DFT results

| Compound | Space group | System | Functional | Remark | V/N [Å^3/atom] | expt. |
|---|---|---|---|---|---|---|
| WOs2Ga | P4/mmm | - | DFT-r2SCAN | - | 14 | - |
| TiCr2AlC2 | P6_3/mmc | at 20 gigapascals | SevenNet-0 (machine-learned potential) | - | 10 | - |
| Heusler ZrRu2Sn | - | - | DFT-r2SCAN | - | 17 | - |
| SbSe2 | C2/m | +3% biaxial strain parallel to (001) | rev-vdW-DF2 | - | 30 | - |
| Cs2CeBr6 | P-3m1 | - | SG4 | - | 38 | - |
| C6H6N2O2Te | P-1 | at 1 gigapascals | HSE06+D3(BJ) | - | 11 | - |
| PoSe2 | R-3m | - | DFT (LDA) | - | 28 | - |
| N | Immm | at 1.5 gigapascals | DFT (LDA) | doubtful: it relaxed to a cell whose proportions differ from the given one's by over 8% | 14 | - |
| Hf3RhCo2Al3 | P-62m | - | r2SCAN-L | - | 16 | - |
| Si-II | - | - | GFN1-xTB (tight binding) | - | 17 | Si (Fd-3m): volume = 20.02 Å³/atom (298 K, diffraction) |
| Pb4S2SeTe | R-3m | R-3m chemical order, 20% hetero-pairs | DFT-PBEsol | - | 28 | - |
| Sc3Pd2Al4 | P-6 | - | DFT-PBEsol | - | 18 | - |
| La2Pd4Al3Si | P-4m2 | +2.4% biaxial strain in the (100) plane | DFT-PBEsol | - | 19 | - |
| LaIrAs | I4_1md | -4.5% uniaxial deformation along [100] | DFT-r2SCAN | - | 22 | - |
| Zr5TaSiC3 | P3m1 | - | DFT-r2SCAN | - | 17 | - |
| RuMo3 | P21/m | - | DFT-PBEsol | - | 15 | - |
| Heusler FeCo2Ge | Fm-3m | -1% biaxial strain parallel to (110) | SevenNet-l3i5 (machine-learned potential) | - | 12 | - |
| Gd3S2F4 | I4/mmm | +1.5% uniaxial deformation along [001] | DFT-PBEsol | - | 16 | - |
| CaSiN2 | I-42d | - | MACE-MPA-0 (machine-learned potential) | - | 12 | CaSiN2 (Pbca): volume = 12.11 Å³/atom (150 K, diffraction) |
| La4AsPTe2 | Pmm2 | - | PET-MAD-S 1.6 (machine-learned potential) | - | 31 | - |
| ScOCl | C2/m | - | rVV10 | - | 18 | - |
| Y2Co6Al3B | P-6m2 | -2% uniaxial deformation along [0001] | MACE-MPA-0 (machine-learned potential) | - | 14 | - |
| SrAuSn2 | Cmcm | - | DFT-r2SCAN | - | 28 | - |
| PbCdSn4S6 | P2/m | at 6 gigapascals | MACE-MPA-0 (machine-learned potential) | - | 23 | - |